Simulation summary

| Formula | Space group | Method | Computed direct gap E$_g$,dir [eV] | observed |
|---|---|---|---|---|
| tetragonal OSeZn$_2$ | I$\bar{4}$2d | TPSSh | 1.391 | - |
| MgZn4O5 | C2/m | SCAN+rVV10 | 2.273 | Zn0.8Mg0.2O (alloy, Fm-3m): smallest direct gap = 4.73 eV (film, abstract says band gap) |